According to r2SCAN, CuAl4 [P-6m2] has a volume of 14.9 Å^3/atom.
According to HISS+SOC, Nb3CuAu2Zn6 [Cmmm] (-2.4% uniaxial strain along [010]) has a volume of 15.3 Å^3/atom.
According to PBEsol, CeNiO$_{3}$ (cerium nickel oxide) [R$\bar{3}$c, no. 167] (remark: not the ground state; doubtful) has a volume of 10.7 Å^3/atom.
At the r²SCAN+D3(BJ) level, PdSe$_{2}$Cl$_{6}$ [P$\bar{1}$, no. 2] (at p = 4 GPa) shows a volume of 22.6 Å^3/atom. Measurements on PdSe2Cl6 (C2/c) at ambient pressure find a volume of 26.91 Å³/atom (diffraction).
According to PET-OMat-S+D3(BJ) (machine-learned potential), In$_{3}$GaSe$_{2}$S$_{2}$ [R3m, no. 160] (at p = 6 GPa) has a volume of 23.2 Å^3/atom.
According to HSE06, Ga4AsPSb2 [I-4] (+0.5% uniaxial strain along [100]) has a volume of 25.1 Å^3/atom.
According to PBEsol, Ag$_{2}$InGaSe$_{4}$ (silver indium gallium selenide) [I$\bar{4}$, no. 82] has a volume of 25.8 Å^3/atom.
At the SevenNet-l3i5 (machine-learned potential) level, HgSc4As4Se [R3m] (+1.5% uniaxial strain along [11-20]) shows a volume of 29.4 Å^3/atom.
According to TPSS, YAl$_{2}$ intermetallic [P6/mmm, no. 191] (under biaxial strain of -1% in the (0001) plane) has a volume of 20.6 Å^3/atom.
At the HSE06 level, CaPd$_{2}$Zn$_{2}$ intermetallic [I4/mmm, no. 139] shows a volume of 19.1 Å^3/atom.
According to r2SCAN, AlAgCu$_{4}$ intermetallic [F$\bar{4}$3m, no. 216] has a volume of 13.2 Å^3/atom.
At the HSE06 level, Co$_{9}$Ni$_{2}$Ir intermetallic [P$\bar{6}$2m, no. 189] (remark: doubtful: the run may have ended in a false, metastable or unconverged electronic or spin state) shows a volume of 11.4 Å^3/atom.
According to GFN1-xTB (tight binding), In$_{4}$PAs$_{2}$Sb [P$\bar{4}$m2, no. 115] has a volume of 29.2 Å^3/atom.
According to r2SCAN, ZrTa2C [Cmmm] (-1% biaxial strain in the (001) plane) has a volume of 16.0 Å^3/atom.
At the PBEsol level, Ba$_{2}$PdAuP$_{2}$ (barium palladium gold phosphide) [P$\bar{6}$m2, no. 187] (at p = 6 GPa) shows a volume of 22.5 Å^3/atom.
According to LDA, In2SeBr4 [I4/mmm] has a volume of 30.3 Å^3/atom.
At the HISS level, Li$_{6}$S$_{2}$Se [I4/mmm, no. 139] shows a volume of 16.0 Å^3/atom.
At the r2SCAN level, V$_{2}$MoO$_{8}$ (vanadium molybdenum oxide) [Cmm2, no. 35] (under biaxial strain of -2% in the (001) plane) (remark: doubtful: two programs disagree under PBEsol) shows a volume of 13.3 Å^3/atom. Experiment gives unstrained V2MoO8 (Cmm2) a volume of 13.18 Å³/atom (diffraction).
According to r2SCAN, SrCa$_{2}$SSe$_{2}$ [Immm, no. 71] has a volume of 26.6 Å^3/atom.
According to r²SCAN+D3(BJ)-ATM, AuAsO$_{4}$ [C2/c, no. 15] has a volume of 14.9 Å^3/atom.
At the r²SCAN+D3(BJ) level, HfVSe$_{3}$Te [P3m1, no. 156] shows a volume of 23.9 Å^3/atom.
According to PET-OMat-S (machine-learned potential), GaB$_{3}$N$_{3}$P [R3m, no. 160] has a volume of 8.8 Å^3/atom.
At the SCAN level, beta-Sn [I41/amd] (-0.5% uniaxial strain along [001]) shows a volume of 27.4 Å^3/atom. Measurements on unstrained Sn (I41/amd) find a volume of 27.06 Å³/atom (298 K, diffraction).
At the SOGGA level, KNa2Au3BiSb [R3m] shows a volume of 25.4 Å^3/atom.
At the PET-OMAD-S (machine-learned potential) level, NiAs-type PtSn (under biaxial strain of +1.6% in the (11$\bar{2}$0) plane) shows a volume of 20.2 Å^3/atom. When unstrained PtSn (P63/mmc) is measured, the volume is 19.91 Å³/atom (diffraction).
According to HSE12+SOC, LaAuZnGa$_{2}$ intermetallic [I$\bar{4}$m2, no. 119] has a volume of 20.3 Å^3/atom.
According to r2SCAN, Ca$_{2}$SrBr$_{6}$ (calcium strontium bromide) [P$\bar{6}$2m, no. 189] has a volume of 28.5 Å^3/atom.
At the SCAN+rVV10 level, W$_{2}$B (tungsten boride) [I4/mcm, no. 140] (+3% [100] uniaxial strain) shows a volume of 12.2 Å^3/atom. Measurements on unstrained W2B (I4/mcm) find a volume of 12.26 Å³/atom (diffraction).
At the r2SCAN level, Al2NP [P3m1] shows a volume of 15.0 Å^3/atom.
According to r2SCAN, Mg$_{3}$Hf$_{2}$Zr$_{4}$In$_{3}$ intermetallic [P$\bar{1}$, no. 2] has a volume of 21.6 Å^3/atom.
At the LDA level, bismuthinite (Bi$_{2}$S$_{3}$) [Pnma, no. 62] (-2.4% [001] uniaxial strain) shows a volume of 23.7 Å^3/atom. In the lab, unstrained Bi2S3 (Pnma) shows a volume of 25.11 Å³/atom (diffraction).
At the MACE-MPA-0 (machine-learned potential) level, Zr$_{4}$PtNi intermetallic [P4/mmm, no. 123] shows a volume of 19.4 Å^3/atom.